First-principles data

r2SCAN+U predicts that Tb3Fe5O12 (#230) (remark: 4f moments left out) has a largest atomic moment of 3.98 μB, a magnetisation of 0.24 T and a lead of parallel spins over the best other order of -191 meV per magnetic atom. In the lab, Tb3Fe5O12 (Ia-3d) shows a saturation magnetisation of 0.0188 T (garnet, 293 K).
DFT (r2SCAN) gives Fe3Pt4Cu (P4/mmm) a largest atomic moment of 3.45 μB, a magnetisation of 1.19 T, a size of the spin polarisation at Fermi level of 48 % and a lead of parallel spins over the best other order of 9 meV per magnetic atom.
r2SCAN+rVV10 gives Y5Sn3 (P63/mcm) (remark: the magnetic order is undecided) a largest atomic moment of 0.03 μB, a magnetisation of 0.01 T, a size of the spin polarisation at Fermi level of 0.00 % and a lead of parallel spins over the best other order of 0.0 meV per magnetic atom.
DFT (r2SCAN) predicts that Fe4Ni5 (#139) has a largest atomic moment of 3.04 μB, a magnetisation of 1.81 T, a size of the spin polarisation at Fermi level of 69 % and a lead of parallel spins over the best other order of 74 meV per magnetic atom.
DFT (r2SCAN) predicts that MnFeB2 (Pmc21) has a largest atomic moment of 2.45 μB, a magnetisation of 1.53 T, a size of the spin polarisation at Fermi level of 11 % and a lead of parallel spins over the best other order of 56 meV per magnetic atom. Measurements on MnFeB2 (alloy, Pnma) find a saturation moment per atom of 0.6816 μB (magnetometry).
DFT (r2SCAN) gives TiFeNi6 (#123) a largest atomic moment of 3.30 μB, a magnetisation of 0.69 T, a size of the spin polarisation at Fermi level of 69 % and a lead of parallel spins over the best other order of 109 meV per magnetic atom.
DFT (r2SCAN) predicts that Zr3Co2Ge3 (#63) (remark: the magnetic order is undecided) has a largest atomic moment of 1.03 μB, a magnetisation of 0.00 T, a size of the spin polarisation at Fermi level of 0.00 % and a lead of parallel spins over the best other order of -2 meV per magnetic atom.
DFT (r2SCAN) predicts that Zn3NiSn4P16O48 (#1) (remark: the magnetic order is undecided) has a largest atomic moment of 1.70 μB, a magnetisation of 0.02 T and a lead of parallel spins over the best other order of 0.0 meV per magnetic atom.
DFT (r2SCAN) gives Gd2O2(CO3) (Cmcm) a largest atomic moment of 6.87 μB, a magnetisation of 0.00 T and a lead of parallel spins over the best other order of -3 meV per magnetic atom.
r2SCAN+U gives Cu3MgFe2O8 (#166) a largest atomic moment of 3.71 μB, a magnetisation of 0.41 T, a size of the spin polarisation at Fermi level of 100 % and a lead of parallel spins over the best other order of -180 meV per magnetic atom.
r2SCAN+rVV10 gives RuAl15Bi8As8 (#5) a largest atomic moment of 0.57 μB, a magnetisation of 0.00 T and a lead of parallel spins over the best other order of -2 meV per magnetic atom.
DFT (r2SCAN) predicts that Zn7FeTa8O28 (#1) (remark: the magnetic order is undecided) has a largest atomic moment of 3.22 μB, a magnetisation of 0.08 T and a lead of parallel spins over the best other order of 0.0 meV per magnetic atom.
r2SCAN+U gives Sr16Mn7RhMo8O48 (#1) (remark: the magnetic order is undecided) a largest atomic moment of 4.15 μB, a magnetisation of 0.00 T and a lead of parallel spins over the best other order of -15 meV per magnetic atom.
DFT (r2SCAN) predicts that Fe7Ni5 (#123) has a largest atomic moment of 2.95 μB, a magnetisation of 1.98 T, a size of the spin polarisation at Fermi level of 58 % and a lead of parallel spins over the best other order of 19 meV per magnetic atom.
DFT (r2SCAN) predicts that K9Ta10O30 (P-1) has a largest atomic moment of 0.03 μB, a magnetisation of 0.02 T and a size of the spin polarisation at Fermi level of 43 %.
DFT (r2SCAN) predicts that Mn15Ni16Zn (#225) has a largest atomic moment of 3.76 μB, a magnetisation of 2.13 T, a size of the spin polarisation at Fermi level of 34 % and a lead of parallel spins over the best other order of 24 meV per magnetic atom.